DFT results

InGaN₂ [P3m1] by HSE06@PBE -> calculated band gap 1.26 eV [measured: In0.5Ga0.5N (alloy, wurtzite, P63mc): band gap 1.75 eV (film, 295 K, optical absorption)]
ScAlBN₃ [Cmcm], constrained to the GaAlBN₃ lattice by r2SCAN+rVV10 -> mean electron effective mass 0.63 electron masses
TaCoCu [Cmcm], applied [001]–[010] shear of +3% by PBE -> density of states within about 0.4 eV of the Fermi level 1.150 states/eV per atom, spin polarisation near the Fermi level -3.16 %, largest spin moment on one atom 0.973 μB
MnGa2S4 [I-4], spins ferromagnetic by AM05 -> largest spin moment on one atom 3.954 μB